DFT results

r2SCAN+rVV10 predicts that 1T-Sc2CCl2 has a formation energy of -1.88 eV/atom.

r2SCAN predicts that MgZn (space group Fd-3m) has a crystal density of 4.33 g/cm^3, an energy above the convex hull of competing phases of 160 meV per atom, a cohesive energy of 1.55 eV/atom and a total density of states (TDOS) at EF of 0.31 per eV per atom.

r2SCAN+rVV10 predicts that orthorhombic Ba3HBr5 (space group Amm2) has a static εr of 10.9.

r2SCAN+rVV10 predicts that tetragonal K3PdC2F (space group P4/mmm) has a formation energy of -0.81 eV/atom.

r2SCAN with independent particles and HSE06's gap, where absorption reaches 1 per μm gives orthorhombic Hf2TaO2N3 (space group Cmcm) a photon energy at α = 1 × 10⁴ cm⁻¹ of 3.05 eV.

isotropic Eliashberg theory in PBEsol predicts that HfH (space group P42/mmc) has an isotropic Eliashberg Tc of 0.0 K.

r2SCAN+rVV10 gives rhombohedral CoPtCu2Au7O2 (space group R3m) a magnetic moment of 0.00 μ_B/atom.

phonons alone in PBEsol, at 300 K predicts that cubic Li2PtZn (space group F-43m) has an electronic mean free path ℓ at room temperature of 14.1 nm.

r2SCAN+rVV10 gives rhombohedral Hf3N2Cl2 (space group R3m) a crystal density of 9.85 g/cm^3, an energy above the convex hull of competing phases of 154 meV per atom, a cohesive energy of 6.42 eV/atom and a total density of states (TDOS) at EF of 0.35 per eV per atom.

r2SCAN predicts that Al3Si5P2 (space group I-4m2) has a magnetic moment of 0.00 μ_B/atom.

When Na2SO4 (thenardite, Fddd) is measured, the highest zone-centre phonon is 1154 cm⁻¹ (Raman spectroscopy). r2SCAN predicts that Na2SO4 (space group Cmcm) (remark: without LO-TO splitting) has a highest phonon wavenumber at q = 0 (without LO–TO splitting) of 1202 cm-1.

r2SCAN+rVV10 gives Pb3SnSe3I2 (space group R3m) an electron DOS mass of 0.33 m_e, a m*e along the lightest axis of 0.30 m_e, a heaviest principal electron mass of 0.58 m_e, a splitting between the lowest and next conduction bands at the conduction band minimum of 0.90 eV, a valence-band DOS effective mass of 0.24 m_e and a mh* along the lightest direction of 0.20 m_e.